{"compound": "tetragonal ordered ZnSe₀.₅Te₀.₅", "space_group": "P4̄m2", "method": "DFT-PBE", "shear modulus (Hill average) [GPa]": 24.45, "Young's modulus (Hill average) [GPa]": 63.26, "elastic constant C11 [GPa]": 90.34, "elastic constant C12 [GPa]": 23.38, "elastic constant C13 [GPa]": 40.38}
{"compound": "rhombohedral FeCl₂ (iron chloride)", "space_group": "R3̄m", "measured": "saturation moment per atom = 1.467 μB (single crystal, in a saturating field, 4.2 K, saturation magnetisation above the metamagnetic transition)", "method": "rev-vdW-DF2", "magnetic moment [μB/atom]": 1.33}
{"compound": "monoclinic GaMnSe₂Br", "space_group": "P2/m", "method": "DFT (LDA)", "remark": "not the ground state", "magnetic moment [μB/atom]": 0.90}
{"compound": "rhombohedral NaNdS₂ (sodium neodymium sulfide)", "space_group": "R3̄m", "system": "-1% biaxial strain in the (0001) plane", "method": "DFT-PBE", "remark": "without LO-TO splitting", "highest zone-center phonon [cm-1]": 248}